Simulation summary

At the DFT-PBEsol level, ScInN$_2$ in P4/mmm, No. 123 (remark: doubtful) shows a harmonic average of the effective mass of holes over crystal directions of 0.532 m_0. Experiment gives CuInO2 (R-3m) a volume of 13.60 Å³/atom (diffraction). At the DFT-PBEsol level, copper indium oxide in P3m1, No. 156 shows a volume of 13.6 A^3/atom. At the DFT (LDA) level, CoCu$_3$ in P4/mmm, No. 123 shows a ΔH$_f$ of 0.10 eV per atom. At the DFT-PBEsol level, La$_3$AgAu$_2$O$_6$ in C2/m, No. 12 shows a calculated electronic band gap of 2.57 eV.